{"compound": "CH3SiNO", "space_group": "Pnma", "system": "+1% biaxial strain in the (001) plane", "method": "HSE06+D3", "calculated band gap [eV]": 7.19}
{"compound": "CdGaInO4", "space_group": "R3m, No. 160", "system": "on the lattice of InGaZnO4", "method": "HSE06 hybrid DFT", "calculated band gap [eV]": 2.70}
{"compound": "GaB2N2As", "space_group": "Fmm2", "method": "HSE06 hybrid DFT", "calculated band gap [eV]": 1.54}
{"compound": "CuH4Sr", "space_group": "I4/mcm, No. 140", "method": "r2SCAN meta-GGA", "calculated band gap [eV]": 0.00}
{"compound": "SiTi5", "space_group": "Cmmm, No. 65", "method": "HSE06 hybrid DFT", "calculated band gap [eV]": 0.00}
{"compound": "Rh2Cu3", "space_group": "R-3m", "method": "HSEsol", "calculated band gap [eV]": 0.00}
{"compound": "AsMg2N3", "space_group": "Cmc2_1, No. 36", "method": "TASK", "calculated band gap [eV]": 4.34}
{"compound": "AlMo3Pt12", "space_group": "P4/mmm, No. 123", "method": "HISS", "calculated band gap [eV]": 0.00}
{"compound": "HfInZr4", "space_group": "Cmmm, No. 65", "method": "HSE06 hybrid DFT", "calculated band gap [eV]": 0.00}
{"compound": "Pd5V", "space_group": "Cmmm, No. 65", "system": "-1.6% biaxial strain in the (100) plane", "method": "DFT (PBEsol)", "calculated band gap [eV]": 0.00}
{"compound": "Ag3InPd3Sb", "space_group": "Imm2, No. 44", "method": "DFT (PBEsol)", "calculated band gap [eV]": 0.00}
{"compound": "Ba2Li2S5U", "space_group": "C2/m, No. 12", "method": "optB88-vdW+U+SOC", "calculated band gap [eV]": 1.01}
{"compound": "GeMgO3", "space_group": "R3, No. 146", "system": "-1.2% biaxial strain in the (0001) plane", "method": "HSE06 hybrid DFT", "calculated band gap [eV]": 4.83, "experimental value": "unstrained GeMgO3 (Pbca): optical gap 5.68 eV (polycrystal, 295 K, diffuse reflectance)"}
{"compound": "Ca3Nb2O8", "space_group": "R-3m, No. 166", "method": "HSE06 hybrid DFT", "calculated band gap [eV]": 5.79}
{"compound": "MoNbW5", "space_group": "Cm, No. 8", "method": "mBEEF", "calculated band gap [eV]": 0.00}
{"compound": "Pb2SSe2Zn", "space_group": "I4mm, No. 107", "method": "HSE06 hybrid DFT", "calculated band gap [eV]": 0.46}
{"compound": "C4H8N2O2Se", "space_group": "P-1, No. 2", "system": "at 4.5 GPa", "method": "rVV10", "remark": "doubtful: the cell isn't fully relaxed", "calculated band gap [eV]": 1.87}
{"compound": "Co3HgZn2Zr3", "space_group": "Amm2, No. 38", "system": "Pm order with 50% unlike pairs", "method": "HSE06 hybrid DFT", "calculated band gap [eV]": 0.00}
{"compound": "ordered Mg3PdAl0.5Ga0.5", "space_group": "Pmm2, No. 25", "system": "+0.5% uniaxial strain along [010]", "method": "HSE12s", "calculated band gap [eV]": 0.00}
{"compound": "ClH3Pb", "space_group": "Cmc2_1, No. 36", "system": "at 1 GPa", "method": "DD-RSH-CAM", "calculated band gap [eV]": 5.79}
{"compound": "InTe", "space_group": "Pm-3m", "system": "at 3 GPa", "method": "HSE06 hybrid DFT", "calculated band gap [eV]": 0.00, "experimental value": "InTe (I4/mcm) at ambient pressure: band gap 0.22 eV (polycrystal, optical absorption)"}
{"compound": "GaHfSb2Zr5", "space_group": "Amm2, No. 38", "system": "-3% biaxial strain in the (001) plane", "method": "HISS+SOC", "calculated band gap [eV]": 0.00}
{"compound": "Nb3SSe", "space_group": "Cmcm, No. 63", "method": "DFT-LDA", "calculated band gap [eV]": 0.00}
{"compound": "C2N2Te3", "space_group": "Pnma, No. 62", "system": "at 2 GPa", "method": "HLE17", "calculated band gap [eV]": 1.60}